Computed values

[DFT-LDA] Ga3AsBi2 (Cm), neutral Ga-on-As antisite, 30-atom cell, from the pure elements (remark: doubtful: it includes the strain energy of another functional's geometry): defect formation energy = 1.0 eV
[r2SCAN+D3(BJ)] trigonal zirconium molybdenum oxide (ZrMo₂O₈) (P3̄m1, No. 164): volume = 16 Å³/atom; vs observed: ZrMo2O8 (C2/c): volume 13.00 Å³/atom (diffraction)
[DFT (PBEsol)] tetragonal tin silicide (SnSi₁₁) (P4̄m2, No. 115), neutral Si-site vacancy (site 6 of 6), 24-atom supercell, Sn-rich conditions: defect formation energy = 3.2 eV
[PBE0@PBE] InAlPAs (Pmn21): calculated band gap = 2.3 eV
[HSE06@PBE] CdZnTe2 (P3m1), (11-20) surface, 6.8 Å film: calculated smallest direct gap = 2.614 eV
[AM05] (001)-oriented rock-salt MgS surface (Fm3̄m, No. 225), 7.8 Å thick layer: surface energy = 0.5 J/m2
[rev-vdW-DF2] 1T-HfS₂ (P3̄m1, No. 164), nanosheet, 5-layer: electron affinity = 5.4 eV
[DFT (PBE)] hexagonal HfTiSbP (P6₃mc, No. 186), C substitutional on P, on 1 of 8 sublattice sites: lattice constant a = 3.688 Å, lattice constant c = 12.96 Å, mean distance from the doped site to its 6 nearest neighbours = 2.286 Å, change in volume per atom = -1.833 %
[DFT-LDA] WC-type NbN (P-6m2), (11-20) surface, 7.4 Å film: density of states within about 0.2 eV of the Fermi level = 0.590 states/eV per atom
[DFT (PBE)] tetragonal lanthanum zinc indium arsenide (LaZn₂InAs) (P4/nmm, No. 129), (100) facet, 9.4 Å thick layer: work function = 4.0 eV
[DFT-LDA] rhombohedral nickel tin arsenide (NiSnAs₂) (R3m, No. 160), (112̄0) facet, 6.0 Å thick layer: electron affinity = 4.6 eV
[DFT (PBEsol)] (112̄0)-oriented trigonal WSiC₂ surface (P3m1, No. 156), 7.7 Å thick layer: density of states within about 0.2 eV of the Fermi level = 0.356 states/eV per atom
[DFT (PBEsol)] (001)-oriented rutile HfO₂ surface, 6.4 Å thick layer: calculated band gap = 4.2 eV; vs observed: bulk HfO2 (amorphous): band gap 5.7 eV (electron energy loss spectroscopy)
[DFT (PBE)] cubic BaPbZrSnO₆ (F4̄3m, No. 216): energy of formation = -2.3 eV/atom
[PET-MAD-S 1.6 (machine-learned potential)] tetragonal magnesium yttrium antimonide (MgY₂Sb₂) (P4/mbm, No. 127): bulk modulus = 53 GPa
[r2SCAN+D4] Mg2GaAl3O8 (P1), neutral Mg vacancy (site 2 of 2), 28-atom cell: net spin moment of the cell = 2 μB, largest spin moment on one atom = 0.517 μB